GaCuRhCa2 (space group Imm2)
functional: GGA-PBEsol
lowest zone-centre optic mode frequency (negative when imaginary): 102.3 cm⁻¹

CuPdRuNb (space group Pmmm)
functional: optB88-vdW
near-Fermi-level density of states (DOS, window half-width ≈ 0.2 eV): 0.318 states/eV per atom
average Fermi velocity: 4.275 10⁵ m/s

Rb2SiP2 (space group Ibam)
functional: vdW-DF-C09
harmonic mean of the directional hole effective masses: 0.829 mₑ

TiGeSi2O8 (space group Immm), -0.8% biaxial strain in the (001) plane
functional: GGA-PBEsol
E_strain: 2.788 meV atom⁻¹
mean in-plane stress (negative in compression): -6.402 GPa

Sn2BaS3 (space group I4/mmm)
functional: GGA-PBEsol
V/N: 26.7 Å^3/atom
measured: Sn2BaS3 (P21/m): volume = 26.70 Å³/atom (diffraction)

Ni2InSi2 (space group I4/mmm)
functional: TM
near-Fermi-level density of states (DOS, window half-width ≈ 0.2 eV): 0.487 states/eV per atom

Sc6TeS12 (space group R-3)
functional: SOGGA
near-Fermi-level density of states (DOS, window half-width ≈ 0.4 eV): 0.185 states/eV per atom

stannite copper cadmium germanium selenide (space group I-42m), -3.6% biaxial strain in the (001) plane
functional: r2SCAN meta-GGA
remark: without LO-TO splitting
top zone-centre optical mode: 274 cm⁻¹
measured: unstrained Cu2CdGeSe4 (Pmn21): highest zone-centre phonon = 277 cm⁻¹ (powder, 295 K, micro-Raman)

chalcostibite CuSbS2 (space group Pnma), -1.6% biaxial strain in the (001) plane
functional: WC
calculated band gap: 0.65 eV
measured: CuSbS2 (Pnma): band gap = 1.5 eV (direct, p-type)

GaAl2N3 (space group P3m1), at 1.5 GPa
functional: GGA-PBEsol
lowest zone-centre optic mode frequency (negative when imaginary): 144.1 cm⁻¹
κl,avg (300 K): 136.9 W/m-K
κph(300 K) perpendicular to the c axis: 164.5 W/m-K
lattice thermal conductivity κL along c at room temperature: 81.70 W/m-K
average κL at room temperature (isotopically pure): 144.6 W/m-K

W3Rh5 (space group Amm2), at 3 GPa
functional: HSE06 hybrid DFT
near-Fermi-level density of states (DOS, window half-width ≈ 0.2 eV): 0.577 states/eV per atom

Co3IrTa2 (space group R-3m)
functional: PET-OMat-S (machine-learned potential)
remark: without LO-TO splitting
top zone-centre optical mode: 350 cm⁻¹

Bi3AgS6 (space group P-1)
functional: PET-OMAD-S (machine-learned potential)
remark: without LO-TO splitting
top zone-centre optical mode: 314 cm⁻¹

GaPt8 (space group I4/mmm)
functional: r2SCAN meta-GGA
remark: without LO-TO splitting
top zone-centre optical mode: 178 cm⁻¹

Cu2YGeAs (space group I4mm)
functional: r2SCAN meta-GGA
D_calc: 7.105 g/cm^3
average nearest-neighbor distance ⟨dNN⟩: 2.552 Å
unit-cell parameter a: 4.023 Å
cell parameter along the c axis: 10.50 Å
mean Cu-site bond distance (CN = 4): 2.433 Å

Au2In5Sn3 (space group P1)
functional: GGA-PBEsol
remark: doubtful
near-Fermi-level density of states (DOS, window half-width ≈ 0.4 eV): 0.402 states/eV per atom
excess enthalpy over a mechanical mixture of Ccce AuSn4 and Ccce AuIn4: -10.81 meV atom⁻¹

Zn3MgSe2Te2 (space group P3m1), at 6 GPa
functional: HSE06 hybrid DFT
remark: without LO-TO splitting
top zone-centre optical mode: 349 cm⁻¹

Al2GaAg2 (space group P2/m)
functional: GGA-PBEsol
near-Fermi-level density of states (DOS, window half-width ≈ 0.2 eV): 0.359 states/eV per atom
Drude plasma energy ħω_p averaged over directions: 6.955 eV
ρ × λ (directional average): 10.91 10⁻¹⁶ Ω m²

WPtSrO6 (space group P312)
functional: GGA-PBEsol
remark: doubtful
electron band mass: 2.49 mₑ

VNbZrN3 (space group Cm)
functional: r2SCAN meta-GGA
mean Zr-site bond distance (CN = 6): 2.246 Å

MgSc2Ga (space group Fm-3m)
functional: BLYP
V/N: 20.9 Å^3/atom

Nb2FePtSn2 (space group I-42d)
functional: GGA-PBEsol
remark: doubtful
static k value: 39.2

TaRb2Cl6 (space group Fm-3m)
functional: GGA-PBEsol
lowest zone-centre optic mode frequency (negative when imaginary): 42.04 cm⁻¹

Cs2ZnSnCl6 (space group Fm-3m)
functional: GGA-PBEsol
electron band mass: 0.31 mₑ